HSE06 run on HfTiW in Imma, #74 finished: calculated energy band gap = 0.00 eV
HSEsol run on BiLiRb2 in Cmcm, #63 finished: calculated energy band gap = 0.85 eV
PBEsol+DMFT run on Al2CoNi in P4/mmm, #123 finished: calculated energy band gap = 0.00 eV
HSE06 run on AuGaZr in F-43m, #216 finished: calculated energy band gap = 0.92 eV
r2SCAN+D3(BJ)-ATM run on BiBr6Li2Na in R-3, #148 finished: calculated energy band gap = 3.81 eV
HSE06 run on Al2O3 in R3m, #160 finished: calculated energy band gap = 6.06 eV [expt.: Al2O3 (phase not stated): band gap = 9.0 eV]
PBEsol run on AgF6PbRb in P312, #149, using the CsAgPbF6 cell parameters finished: calculated energy band gap = 1.08 eV
B3PW91 run on Mg3Cd2HgS6 in P3m1 finished: calculated energy band gap = 2.41 eV
HISS+SOC run on AgAl4Ni2Ru in P4/mmm, #123 finished: calculated energy band gap = 0.00 eV
PBEsol run on InPd3 in Pmmn, #59 finished: calculated energy band gap = 0.00 eV
r²SCAN run on Au2MgSi2Zr in P-6m2, #187 finished: calculated energy band gap = 0.00 eV
HSE06 run on O7Pb2Sb2 in C2/m, #12, using the Ca2Sb2O7 cell parameters finished: calculated energy band gap = 2.37 eV
r2SCAN+D3(BJ) run on Tl4O4Cl2IBr in Fmm2 finished: calculated energy band gap = 0.63 eV
HSE06 run on Ca2H4Pd in I4/mmm, #139 finished: calculated energy band gap = 0.63 eV
r²SCAN run on antiperovskite Sr3PbO in Pm-3m, +2% biaxial strain in the (110) plane finished: calculated energy band gap = 0.00 eV
r2SCAN+D3(BJ)+SOC run on HfRh2Zn in Fm-3m, #225 finished: calculated energy band gap = 0.00 eV
PBEsol run on VRu3 in Pm-3m finished: calculated energy band gap = 0.00 eV
LAK run on Heusler MgNi2In in Fm-3m finished: calculated energy band gap = 0.00 eV
HSE06 run on AlRu3Ti2 in P4/mmm, #123, (001) biaxial strain, ε = +3.6% finished: calculated energy band gap = 0.00 eV
GW (G0W0@r2SCAN) run on ClSbTe in C2/m, #12, using the SbSeCl cell parameters finished: calculated energy band gap = 0.50 eV
HSE06 run on Ca2Pd4SiGeSb2 in Amm2, on the lattice of Ca2Pd4SiGeAs2 finished: calculated energy band gap = 0.00 eV
TPSSh run on GaInNa2S4 in I-42m, #121 finished: calculated energy band gap = 2.42 eV
PBEsol+DMFT run on 1T-NbTe2 in P-3m1, +0.75% uniaxial strain along [11-20] finished: calculated energy band gap = 0.00 eV [expt.: unstrained NbTe2 (C2/m): band gap = 0 eV (a metal, no gap)]
HSE06 run on C6Ge2HfTi3 in P3m1, #156 finished: calculated energy band gap = 1.58 eV
HSE06 run on GaInN4Sc2 in C2/m, #12 finished: calculated energy band gap = 2.94 eV
HSE06 run on CW2 in R-3m, #166 finished: calculated energy band gap = 0.00 eV [expt.: CW2 (orthorhombic, Pbcn): band gap = 0 eV (metallic, no gap)]
HSE06 run on F2FeO2Pb2 in I4/mmm, #139 (remark: doubtful) finished: calculated energy band gap = 2.11 eV
HSE06 run on ScAl3N4 in P3m1, -1% biaxial strain in the (0001) plane finished: calculated energy band gap = 4.17 eV
DSH run on Cs3TaO2S2 in Imm2, at 1 GPa finished: calculated energy band gap = 5.71 eV
HSE06 run on MgHg5Se4Te2 in P31m finished: calculated energy band gap = 0.33 eV
WC run on BaCaLaNbO6 in Cm, #8 finished: calculated energy band gap = 3.42 eV
HSE06 run on GaInLi2Te4 in I-4, #82, pressurized to 8 GPa finished: calculated energy band gap = 2.37 eV